Simulation summary

formula & symmetry & system & method & remark & computed E$_g$ (direct) [eV] & experiment \\
\hline
Co3 In1 O6 & R3, #146 & - & PBEsol & - & 0.486 & - \\
aluminum tantalate (AlTaO$_4$) & P$\bar{4}$m2, #115 & external pressure of 3 GPa & HSE06@PBE & - & 5.082 & - \\
HgZnGa4S8 & C2 & - & r2SCAN & - & 2.065 & - \\
Bi1 Li2 Nb1 O6 & R3, #146 & (0001) plane strained biaxially by -1.5%, remaining dimensions unchanged & HSE06@PBE & - & 3.071 & - \\
ordered CdS$_{0.5}$Se$_{0.5}$ & P3m1, #156 & (0001) plane strained biaxially by +2.25%, remaining dimensions unchanged & HSE06@PBE & - & 1.548 & - \\
tetragonal lithium metaborate & - & - & HSE06@PBE & - & 9.273 & LiBO2 (P21/c): optical gap = 7.56 eV (vacuum-UV transmission cutoff) \\
Mg3Zn5O8 & P3m1 & +1.5% shear strain between [11-20] and [0001] & PW91 & - & 1.383 & - \\
fluorite hafnium oxide & - & - & HSE06@PBE & - & 5.600 & HfO2 (phase not stated): smallest direct gap = 5.9 eV \\
CsCl-type thallium bromide & Pm$\bar{3}$m, #221 & - & PBE0 & - & 2.967 & smallest direct gap = 3.05 eV (optical) \\
Al2 As1 Bi1 & R3m, #160 & - & PBEsol0 & - & 0.785 & - \\
WMoS4 & - & sheet, -1.5% uniaxial strain in its plane, at right angles to a shortest lattice vector & HSE06 & - & 2.275 & - \\
germanium diselenide (GeSe$_2$) & P6$_2$22, #180 & - & PBEsol & doubtful: the gap is so narrow that the bands may be crossed or inverted & 0.021 & GeSe2 (P21/c): band gap = 2.5 eV (crystalline) \\